Q: What does LAK give for the V_{Rh}⁰ defect in hexagonal RhB (32 atoms per supercell)?
A: The density of states within about 0.4 eV of the Fermi level is 0.168 states/eV per atom.

Task: estimate the HSE result for fergusonite LaNbO₄.
Answer: calculated widest gap near the Fermi level 5.480 eV and calculated gap between filled and empty levels 5.480 eV
Experiment gives it a band gap of 4.35 eV (monoclinic fergusonite, powder, UV-vis diffuse reflectance).

Task: estimate the HSE result for orthorhombic EuZn₂ (Imma).
Answer: density of states within about 0.4 eV of the Fermi level 0.560 states/eV per atom, spin polarisation near the Fermi level 9.54 % and largest spin moment on one atom 7.035 μB

Q: What does GGA-PBEsol give for the Zn_{Cu} defect in tetragonal AgCu₂Cl₄ (P4̄2m) (1-in-8 replacement)?
A: The substitution energy is -1.7 eV.

Q: What does SOGGA give for a 2D form of SnZnSeTe (remark: doubtful)?
A: The electron affinity is 4.5 eV.

Task: estimate the PBEsol+D3(BJ) result for the Te_{Se} defect (next to 2 Cd and 4 Mg) in monoclinic Mg₂Cd₄S₃Se₃ (P2/m) (1-in-6 replacement) (remark: doubtful: it includes the strain energy of another functional's geometry).
Answer: substitution energy 1.2 eV

Q: What does GGA-PBEsol give for a (100) film of V4Rh5 (about 8 Å thick ({110} on the underlying cubic axes))?
A: The density of states within about 0.2 eV of the Fermi level is 1.261 states/eV per atom.

Task: estimate the SevenNet-l3i5 (machine-learned potential) result for tetragonal HfTaC₂(001) (P4/nmm) (9.0 Å thin film).
Answer: surface energy 1.8 J/m2

Q: What does HSE give for tetragonal MgScZr₂(110) (P4mm) (8.9 Å thin film)?
A: The density of states within about 0.2 eV of the Fermi level is 1.106 states/eV per atom.

Task: estimate the PET-MAD-S 1.6 (machine-learned potential) result for rhombohedral Cu₆Al (R3̄m).
Answer: volume 12 Å³/atom

Task: estimate the r²SCAN result for the V_{Cs}⁰ defect in monoclinic Cs₂Hg₃I₈ (Cm) (26 atoms per supercell).
Answer: mean outward shift of the defect site's first shell of neighbours 0.043 Å and largest shift of a host atom 0.274 Å

Q: What does HSE give for the Siᵢ⁰ defect in monoclinic Ca₃Cu₄Si₂ (C2/m) (27 atoms per supercell)?
A: The density of states within about 0.4 eV of the Fermi level is 0.293 states/eV per atom.

Task: estimate the HISS+SOC result for monoclinic RuOsTe₄ (P2/m).
Answer: calculated band gap 1.2 eV

Task: estimate the DFT-LDA result for rhombohedral Cs₃K₂AgSb₂ (R3̄m).
Answer: mean electron mass 0.16 m_e

Task: estimate the r²SCAN result for the Sc_{In}⁰ defect (13-fold site) in tetragonal SrSc₂In₃ (P4/mmm) (24 atoms per supercell).
Answer: mean outward shift of the defect site's first shell of neighbours 0.025 Å and largest shift of a host atom 0.179 Å

Task: estimate the HSE result for V2W3CN4 (Amm2).
Answer: density of states within about 0.4 eV of the Fermi level 0.302 states/eV per atom